r2SCAN run on VO2 [Fm-3m] finished: atomic volume = 8.8 Å³ per atom [experiment: VO2 (P21/c): volume = 9.84 Å³/atom (diffraction)]
PBEsol run on tetragonal MgLi₃Ir₈Ge₄ [I4/mmm] finished: elastic stiffness constant C33 = 304.8 GPa, elastic stiffness constant C44 = 77.83 GPa, ν_H = 0.293, speed of sound (longitudinal, polycrystalline) = 4.639 km s⁻¹, v_t (polycrystal) = 2.512 km s⁻¹, elastic Debye temperature θ_D = 353.2 K